At the MS0 level, ScInCl₄Br₂ [C2] (remark: doubtful: it includes the strain energy of another functional's geometry) shows a ΔH_mix relative to ScCl₂Br (C2/m) and InCl₂Br (C2/m) of 8.513 meV per atom.
At the DFT (LDA) level, VWSi2C4 [P3m1] shows a mean density of states in a window of roughly ±0.2 eV centred on EF of 0.338 states/eV per atom.
According to SCAN0, CaZnOS [P6₃mc] (uniaxial ε_[112̄0] = +1.5%, ε⊥ = 0) has a calculated lowest direct band-gap energy E_dir of 4.957 eV. In the lab, unstrained CaZnOS (P63mc) shows a band gap of 4.27 eV (powder, diffuse reflectance).
According to DFT-PBEsol, Sc₂O₃ [R3̄c] has a highest zone-center phonon frequency of the computed cell of 638.3 cm⁻¹.